| crystal | space group | functional | remark | electronic DOS in a window of about ±0.2 eV centered on the Fermi energy [states/eV per atom] | spin polarisation in the vicinity of the Fermi level [%] | highest spin moment of any atom [Bohr magnetons] | experiment |
|---|---|---|---|---|---|---|---|
| Pb2CoTeO6 | Fm-3m, no. 225 | revTPSS | not the ground state | 0.672 | -97.73 | 2.533 | Pb2CoTeO6 (P21/c): ordered moment = 2.43 μB (for Co, at 5 K, by neutron diffraction, on a powder) |